Calculated properties

r2SCAN run on Rb2TiO3 (Cmce) finished: atomic volume = 19.9 A^3/atom
r2SCAN run on CuYP2 (P4/nmm) finished: atomic volume = 16.9 A^3/atom [experimental value: CuYP2 (Cmme): volume = 17.13 Å³/atom (diffraction)]
r2SCAN run on BiCsO2 (C2/c) finished: atomic volume = 24.6 A^3/atom
r2SCAN run on Zn2Sr2O2SeS (P3m1) finished: atomic volume = 19.9 A^3/atom
r2SCAN+U run on Co2AlO4 (Imma) finished: atomic volume = 9.5 A^3/atom
r2SCAN run on MnTh2N3 (Immm) finished: atomic volume = 14.4 A^3/atom
r2SCAN run on Hf4TiC5 (I4/m) finished: atomic volume = 12.1 A^3/atom
r2SCAN run on Pr2Ti2O5S2 (I4/mmm) finished: atomic volume = 15.9 A^3/atom